First-principles data

Cr2HfAlN4 [P2/m] was studied in PET-OMat-S (machine-learned potential), where its bulk modulus B0 equals 256 GPa. Within LDA, berlinite (aluminium orthophosphate) (under uniaxial strain of +1.5% in the [112̄0] direction) is found to have a V/N of 12.3 Å³ per atom. In the lab, unstrained AlPO4 (P3221) shows a volume of 12.88 Å³/atom (298 K, diffraction). Within HSE06, MgBi₂TiO₆ [R3̄] is found to have a calculated direct gap Eg,dir of 3.675 eV. YScInN₃ [P3m1] was studied in PBEsol, where its lowest ω_opt(Γ) (< 0 if imaginary) equals 104.7 cm⁻¹, its average electronic part of the relative permittivity equals 9.399 and its directionally averaged long-wavelength refractive index equals 3.066. rutile tungsten(IV) oxide [P4₂/mnm] was studied in AM05, where its mean density of states in a window of roughly ±0.2 eV centred on EF equals 0.291 states/eV per atom. Within r²SCAN, Ag₂LiScCl₆ [Fm3̄m] is found to have a conduction-band effective mass of 0.39 m0. Within r²SCAN, SnSi5 [P3m1] (+3.6% shear strain between [0001] and [11-20]) is found to have a lowest ω_opt(Γ) (< 0 if imaginary) of 71.28 cm⁻¹. Within PBE, Li₂Fe₂PAs [P4mm] (+3% equibiaxial strain in (110), other strain components zero) is found to have a mean density of states in a window of roughly ±0.2 eV centred on EF of 0.557 states/eV per atom. K2PtCl6-type Rb₂WCl₆ ((111) plane strained biaxially by -2%) was studied in SevenNet-l3i5 (machine-learned potential), where its V/N equals 29.5 Å³ per atom. Experiment gives unstrained Rb2WCl6 (Fm-3m) a volume of 27.42 Å³/atom (293 K, diffraction). WTiAl₁₀ [P312] (under uniaxial strain of -3% in the [0001] direction) was studied in PBEsol, where its strain energy equals 9.129 meV atom⁻¹ and its applied uniaxial stress (σ > 0 for tension) equals -5.798 GPa. Within PBE, Al₃GaSb₂As₂ [Fmm2] ((001) plane strained biaxially by -0.8%) is found to have a maximum first-shell bond length around arsenic of 2.537 Å and a strain along the (001) plane normal of 0.725 %. Within HSE03, 1T-Li₂MnO₂ is found to have a largest local spin magnetic moment μ_spin of 4.538 μB. Within r²SCAN, GaAlP₂ [P3m1] is found to have a V/N of 20.4 Å³ per atom. Ga₃Al₂InN₆ [P31m] was studied in PBEsol, where its V/N equals 11.6 Å³ per atom. Within rev-vdW-DF2, SnCdO₂ [P4/nmm] (lattice parameters set to SnGeO₂ values) is found to have a mean density of states in a window of roughly ±0.2 eV centred on EF of 0.583 states/eV per atom. Within r²SCAN, Sc₂GaAlO₆ [P6̄m2] ((0001) plane strained biaxially by -1%) is found to have a conduction-band effective mass of 0.61 m0.